Calculated properties

1. Nb$_{6}$Co$_{7}$ mu phase, under 10 GPa pressure: PET-OMat-S (machine-learned potential) volume per atom 13.1 Å³/atom
2. ordered Cs$_{0.5}$Rb$_{0.5}$HCl$_{2}$ (space group I422): PBEsol volume per atom 27.2 Å³/atom
3. Zr$_{4}$MoGa$_{3}$ (space group I4/mcm), under 4 GPa pressure: HSE12s volume per atom 18.2 Å³/atom
4. Rh4NiAuZn6 (space group I4/mmm): SG4 volume per atom 13.3 Å³/atom
5. hcp Sn (space group P63/mmc): r2SCAN volume per atom 27.0 Å³/atom [observed: Sn (I41/amd): volume 27.05 Å³/atom (diffraction)]
6. MgTlO$_{6}$Br (space group P$\bar{3}$1c): MACE-MPA-0 (machine-learned potential) volume per atom 12.1 Å³/atom
7. Au$_{2}$CuSn$_{4}$ (space group R$\bar{3}$m): PET-OMAD-S (machine-learned potential) volume per atom 22.2 Å³/atom
8. Ba$_{2}$Ag$_{2}$ZnO$_{2}$Te$_{2}$ (space group I4/mmm): HSE06 volume per atom 22.2 Å³/atom
9. Ga2SnTe (space group I-42d), +3% uniaxial strain along [100]: vdW-DF2 volume per atom 35.3 Å³/atom
10. WIr4 (space group I4/m): SevenNet-l3i5 (machine-learned potential) volume per atom 14.8 Å³/atom
11. RuIrCo (space group P3m1): BEEF-vdW volume per atom 13.4 Å³/atom
12. CdZn3Se4 (space group I-42m): HSE06 volume per atom 24.5 Å³/atom
13. O4PdPtRb2 (space group Amm2, orthorhombic), -1.2% isotropic strain within the (100) plane: r2SCAN volume per atom 21.1 Å³/atom
14. ordered HfSe$_{1.25}$S$_{0.75}$ (space group Pm), Pm ordering, 46% unlike pairs: rVV10 volume per atom 25.0 Å³/atom
15. Sc$_{6}$AsN$_{5}$ (space group P31m): SevenNet-l3i5 (machine-learned potential) volume per atom 16.0 Å³/atom
16. C$_{5}$H$_{4}$N$_{2}$O$_{3}$S$_{2}$ (space group P$\bar{1}$), under 4 GPa pressure: MACE-MPA-0+D3(BJ) (machine-learned potential) (remark: doubtful: it relaxed to a cell whose proportions differ from the given one's by over 8%) volume per atom 10.0 Å³/atom [observed: C5H4N2O3S2 (P-1) at ambient pressure: volume 11.38 Å³/atom (293 K, diffraction)]
17. Cu$_{2}$Co$_{2}$Al$_{7}$ (space group C2/m): PBEsol volume per atom 13.3 Å³/atom
18. Ba2CoAgN (space group P4/mmm): MACE-MPA-0 (machine-learned potential) volume per atom 24.9 Å³/atom
19. CsCuF$_{6}$ (space group R$\bar{3}$), (10$\bar{1}$0)-plane biaxial strain: +1%: HSE06 volume per atom 18.2 Å³/atom
20. C$_{12}$H$_{16}$CdN$_{2}$S$_{8}$ (space group C2/m), (010)-plane biaxial strain: -0.8%: r²SCAN+D3(BJ) volume per atom 13.5 Å³/atom
21. Zr4SnC2Sb (space group P-6m2), at 9 GPa: PET-OMat-S (machine-learned potential) volume per atom 17.0 Å³/atom
22. WNb3S7Te (space group Pm), +2.4% biaxial strain in the (001) plane: rev-vdW-DF2 volume per atom 20.8 Å³/atom
23. MnFe$_{2}$Si (space group Fm$\bar{3}$m), (001)-plane biaxial strain: +3%: PBEsol volume per atom 10.9 Å³/atom [observed: unstrained MnFe2Si (Fm-3m): volume 10.92 Å³/atom (diffraction)]
24. CsGeTaS$_{5}$ (space group P$\bar{1}$): r2SCAN volume per atom 27.5 Å³/atom
25. PdCuAuIn (space group Pmmm), under 4.5 GPa pressure: PBEsol volume per atom 15.3 Å³/atom
26. cubic quadruple perovskite LaMn$_{7}$O$_{12}$, under 2 GPa pressure: PET-OMat-S (machine-learned potential) volume per atom 10.7 Å³/atom
27. LaLiIn$_{5}$ (space group P4/mmm): BEEF-vdW volume per atom 26.7 Å³/atom
28. ordered Cd$_{0.5}$Zn$_{0.5}$O (space group P3m1): MACE-MPA-0 (machine-learned potential) volume per atom 14.6 Å³/atom
29. Al$_{5}$NPAs$_{3}$ (space group R3m), under 6 GPa pressure: PET-MAD-S 1.6 (machine-learned potential) volume per atom 18.5 Å³/atom
30. antimony telluride (Sb$_{2}$Te$_{3}$) (space group R$\bar{3}$c), -1% strain applied along the [1$\bar{1}$00] axis: r2SCAN volume per atom 39.0 Å³/atom [observed: unstrained Sb2Te3 (R-3m): volume 31.24 Å³/atom (diffraction)]
31. Mn$_{6}$Fe$_{3}$Co$_{2}$Ni (space group Cm): MEAM (force field) volume per atom 11.8 Å³/atom
32. ZnS$_{2}$C$_{2}$O$_{6}$F$_{6}$ (space group R$\bar{3}$): rev-vdW-DF2 volume per atom 12.7 Å³/atom